Computed values

[HISS] GeO2 (space group Ama2), Se substituting for O (site 2 of 3), 1 in 24: calculated widest gap near the Fermi level = 4.720 eV, calculated gap between filled and empty levels = 4.720 eV; vs measured: undoped GeO2 (rutile, P42/mnm): optical gap 5.35 eV (direct-allowed transition)
[PBEsol] O8Pb2Ti3 (space group P-1), Sb_{Pb}, 1 in 4: calculated widest gap near the Fermi level = 1.636 eV, calculated gap between filled and empty levels = 0.000 eV
[DD-RSH-CAM] Al5Ca4NiO13 (space group P-42c), middle pair: calculated widest gap near the Fermi level = 7.295 eV, calculated gap between filled and empty levels = 7.295 eV, net spin moment of the cell = 6 μB, largest spin moment on one atom = 2.444 μB
[r2SCAN] ordered In0.5Al0.5Sb (space group Pm), neutral V_{Al} (site 1 of 3), 48-atom cell: calculated widest gap near the Fermi level = 0.819 eV, calculated gap between filled and empty levels = 0.000 eV
[mBJ] Pb5SSe5Sn (space group P1): calculated widest gap near the Fermi level = 0.799 eV, calculated gap between filled and empty levels = 0.799 eV
[BEEF-vdW] ordered ZnSe0.5Te0.5 (space group P3m1): calculated widest gap near the Fermi level = 0.552 eV, calculated gap between filled and empty levels = 0.552 eV; vs measured: ZnSe0.5Te0.5 (alloy, F-43m): band gap 2.12 eV
[HSE06] chalcopyrite As2MgSi (space group I-42d): calculated widest gap near the Fermi level = 1.832 eV, calculated gap between filled and empty levels = 1.832 eV; vs measured: band gap 1.83 eV
[r2SCAN] ordered Cd0.5Zn0.5O (space group Cm), neutral V_{O} (site 7 of 8), 32-atom cell: calculated widest gap near the Fermi level = 0.790 eV, calculated gap between filled and empty levels = 0.790 eV
[SCAN+rVV10] ordered Mg0.125Cd0.875O (space group P3m1): calculated widest gap near the Fermi level = 0.384 eV, calculated gap between filled and empty levels = 0.384 eV
[LDA] BaO7Si2Zn2 (space group Cmcm), Hg_{Zn}, 12.5% Hg: calculated widest gap near the Fermi level = 2.737 eV, calculated gap between filled and empty levels = 2.737 eV
[HSE06] CdPb2S3 (space group Imm2), P_{S} (4-fold site), 1 in 15: calculated widest gap near the Fermi level = 0.962 eV, calculated gap between filled and empty levels = 0.000 eV
[vdW-DF-cx] ordered Ge0.4375Si0.5625 (space group Cm), Al_{Si} (site 9 of 9), 1 in 27: calculated widest gap near the Fermi level = 0.430 eV, calculated gap between filled and empty levels = 0.000 eV
[HLE17] AsMg2P3Si2 (space group C2): calculated widest gap near the Fermi level = 2.295 eV, calculated gap between filled and empty levels = 2.295 eV
[LDA] CdMgTe4Zn2 (space group Amm2): calculated widest gap near the Fermi level = 1.004 eV, calculated gap between filled and empty levels = 1.004 eV
[HSE06] Br2CdO2Sn2, N_{O} in a sheet, 25% N: calculated widest gap near the Fermi level = 2.703 eV, calculated gap between filled and empty levels = 0.000 eV
[r2SCAN] anatase TiO2 (space group I41/amd), Se substituting for Ti, 1 in 10: calculated widest gap near the Fermi level = 2.266 eV, calculated gap between filled and empty levels = 2.266 eV; vs measured: undoped TiO2 (anatase, I41/amd): band gap 3.2 eV (bulk value)
[HSE06] RuCd2C6N6 (space group P-31m), As substituting for N, 5.56% As: calculated widest gap near the Fermi level = 3.205 eV, calculated gap between filled and empty levels = 3.205 eV
[LDA] ZrI4 (space group C2/c), neutral Zr vacancy, 40-atom cell: calculated widest gap near the Fermi level = 0.914 eV, calculated gap between filled and empty levels = 0.914 eV
[HSE06] LiNbO3-type GeO3Zn (space group R3c), Se_{O}, 1 in 24: calculated widest gap near the Fermi level = 2.269 eV, calculated gap between filled and empty levels = 2.269 eV
[DSH] wolframite-type MgMoO4 (space group P2/c), Zr_{Mo}, 12.5% Zr: calculated widest gap near the Fermi level = 1.556 eV, calculated gap between filled and empty levels = 1.531 eV, net spin moment of the cell = 2 μB, largest spin moment on one atom = 0.527 μB; vs measured: undoped MgMoO4 (C2/m): band gap 4.97 eV (single crystal, optical absorption edge)
[DD-r2SCANH] B2Ba2ClO6Y (space group P21/m): calculated widest gap near the Fermi level = 7.461 eV, calculated gap between filled and empty levels = 7.461 eV
[HSE06] CuSO4 (space group Pnma) (remark: not the ground state; doubtful): calculated widest gap near the Fermi level = 3.457 eV
[r2SCAN+rVV10] As2Ga4NP (space group I-42m): calculated widest gap near the Fermi level = 0.595 eV, calculated gap between filled and empty levels = 0.595 eV
[HSE06+D3(BJ)] BiBr (space group P-1): calculated widest gap near the Fermi level = 0.999 eV, calculated gap between filled and empty levels = 0.999 eV; vs measured: BiBr (C2/m): band gap 0.26 eV (4.2 K, scanning tunnelling spectroscopy away from step edges)
[evGW@r2SCAN] AlAs5Ga5Sb (space group Cm), Bi_{Sb}, 1 in 4: calculated widest gap near the Fermi level = 1.300 eV, calculated gap between filled and empty levels = 1.300 eV
[sX-LDA] h-GaTe, Mn_{Ga}, 1 in 16 (remark: doubtful: the moment doesn't fit the electron count, so bands are partly filled on this k-mesh): calculated widest gap near the Fermi level = 0.258 eV, calculated gap between filled and empty levels = 0.000 eV, net spin moment of the cell = 4.5 μB, largest spin moment on one atom = 4.628 μB; vs measured: GaTe (P63/mmc): smallest direct gap 1.45 eV (film, optical transmission)
[HSE03] M'-GdO4Ta: calculated widest gap near the Fermi level = 5.374 eV, calculated gap between filled and empty levels = 5.374 eV, largest spin moment on one atom = 6.936 μB
[HSE06] Cd4MgS8Zn3 (space group Cm), neutral Zn_{Cd} (site 3 of 4), 32-atom cell: calculated widest gap near the Fermi level = 2.665 eV, calculated gap between filled and empty levels = 2.665 eV
[DD-RSH-CAM] S2Sn (space group I41/amd): calculated widest gap near the Fermi level = 2.490 eV, calculated gap between filled and empty levels = 2.490 eV; vs measured: S2Sn (CdI2 type, P-3m1): band gap 2.21 eV (indirect, optical absorption)
[HSE06] Al3Ga4InN8 (space group Pm), neutral V_{Ga} (site 4 of 4), 64-atom cell: calculated widest gap near the Fermi level = 1.458 eV, calculated gap between filled and empty levels = 1.458 eV, net spin moment of the cell = 3 μB, largest spin moment on one atom = 0.684 μB
[LDA] AlBeGaTe4 (space group I-4), neutral V_{Te}, 35-atom cell: calculated widest gap near the Fermi level = 0.888 eV, calculated gap between filled and empty levels = 0.888 eV
[M11] hexagonal InGaO3 (space group P63/mmc), Co substituting for Ga, 1 in 8 (remark: doubtful: the run may have ended in a false, metastable or unconverged electronic or spin state): calculated widest gap near the Fermi level = 8.098 eV, calculated gap between filled and empty levels = 8.098 eV, net spin moment of the cell = 2 μB, largest spin moment on one atom = 1.932 μB; vs measured: undoped InGaO3 (β-Ga2O3 type, C2/m): band gap 3.3 eV (approximate)